Calculated properties

Task: estimate the PET-OMAD-S (machine-learned potential) result for Ga7As3Bi4 [R3m].
Answer: E_form -0.05 eV atom⁻¹

Q: What does DFT-r2SCAN give for hexagonal intermetallic YZr8 [P6/mmm, #191]?
A: The E_form is 0.01 eV atom⁻¹.

Task: estimate the DFT-r2SCAN result for tetragonal intermetallic BaZnCd6 [P4/mmm, #123] (+1% biaxial strain in the (110) plane).
Answer: out-of-plane strain ε_⊥ for the (110) orientation -1.229 %

Q: What does DFT-HSE06 give for rhombohedral ordered In0.5Ga0.5As0.25Sb0.75 [R-3m, #166] (-0.75% uniaxial strain along [0001])?
A: The computed band gap E_g is 0.00 eV.

In experiments on C10H9ClN2O (P-1), the volume is 10.47 Å³/atom (294 K, diffraction).
Task: estimate the r2SCAN+D3(BJ) result for triclinic C10H9ClN2O [P-1, #2] (remark: doubtful: the cell isn't fully relaxed).
Answer: volume per atom 9.7 Å³ per atom

Q: What does MACE-MPA-0 (machine-learned potential) give for monoclinic intermetallic V3Rh2 [C2/c, #15]?
A: The highest zone-center phonon frequency of the computed cell is 216.4 cm⁻¹.

Q: What does DFT (LDA) give for tetragonal Cr4BC [I422, #97]?
A: The D(E) averaged from about 0.2 eV below to about 0.2 eV above E_F is 0.866 states/eV per atom.

Task: estimate the DFT-r2SCAN result for monoclinic intermetallic Co2Pd8Ga [C2/m, #12] (remark: doubtful: it includes the strain energy of another functional's geometry).
Answer: E_form -0.17 eV atom⁻¹

Q: What does DFT-PBEsol give for rhombohedral intermetallic Mg4Au3Ga [R-3m, #166]?
A: The bulk elastic modulus is 81 GPa.

Task: estimate the HISS result for rhombohedral H4MnBi3NS6 [R3, #146].
Answer: maximum local spin moment 4.658 μB

Task: estimate the r2SCAN+D3(BJ) result for monoclinic Al2TeS4 [C2/m, #12] (+3% shear strain between [010] and [100]).
Answer: m_h* (harmonic average over directions) 0.923 m_e, strain energy per atom 0.452 meV atom⁻¹ and tangential stress 0.205 GPa

Task: estimate the DFT-r2SCAN result for hexagonal Ta4SiC2P [P-6m2, #187].
Answer: volume per atom 13.6 Å³ per atom

Q: What does optB86b-vdW give for Ta2Re4Mo [C2/m]?
A: The volume per atom is 15.7 Å³ per atom.

Q: What does r2SCAN+SOC give for orthorhombic intermetallic Sc6Ru3Pt2 [Immm, #71]?
A: The D(E) averaged from about 0.4 eV below to about 0.4 eV above E_F is 0.464 states/eV per atom.

Task: estimate the MS2 result for InAl5As3P3 [P3m1] (remark: doubtful: it includes the strain energy of another functional's geometry).
Answer: E_form -0.59 eV atom⁻¹

Q: What does WC give for rhombohedral intermetallic Nb2RuCo3 [R-3m, #166]?
A: The reflectance (589 nm) is 65.51 %, the real refractive index (589 nm) is 2.943, the k (589 nm) is 4.312, the real refractive index (193 nm) is 0.960 and the k (193 nm) is 2.651.

Q: What does DD-r2SCANH give for C12H16NiO2S8 [P-1]?
A: The computed minimum direct energy gap is 1.473 eV.

Task: estimate the DFT-r2SCAN result for Rb2MgHgF6 [Fm-3m].
Answer: volume per atom 15.7 Å³ per atom

Task: estimate the MACE-MPA-0 (machine-learned potential) result for hexagonal Na4SrCS [P-6m2, #187] (remark: doubtful: it relaxed to a cell whose proportions differ from the given one's by over 8%).
Answer: volume per atom 24.6 Å³ per atom

Task: estimate the DFT-r2SCAN result for orthorhombic In6PAs5 [C222, #21] (+3% biaxial strain in the (100) plane).
Answer: a 5.873 Å, cell parameter along the b axis 18.77 Å, length of lattice vector c 6.258 Å, ρ 5.270 g/cm3, avg. NN distance r_NN 2.638 Å and distance from indium to the closest atom in its first coordination shell 2.602 Å

Task: estimate the DFT (LDA) result for monoclinic niobium molybdenum oxide (NbMo2O8) [C2/m, #12].
Answer: computed band gap E_g 0.00 eV

Q: What does SCAN give for tetragonal intermetallic Mg2Hf2Nb [I4/mmm, #139] (remark: doubtful: it includes the strain energy of another functional's geometry)?
A: The E_form is 0.09 eV atom⁻¹.

Task: estimate the DFT-HSE06 result for tetragonal intermetallic ZnGa3 [P4/mmm, #123] (+1.5% uniaxial strain along [110]).
Answer: D(E) averaged from about 0.2 eV below to about 0.2 eV above E_F 0.331 states/eV per atom and average v_F 14.36 10⁵ m/s

Q: What does rev-vdW-DF2 give for trigonal hafnium niobium telluride (Hf2NbTe6) [P-31c, #163]?
A: The D(E) averaged from about 0.4 eV below to about 0.4 eV above E_F is 0.546 states/eV per atom and the energy per atom referenced to the P-31m-ordered phase with 67% unlike pairs is 0.722 meV atom⁻¹.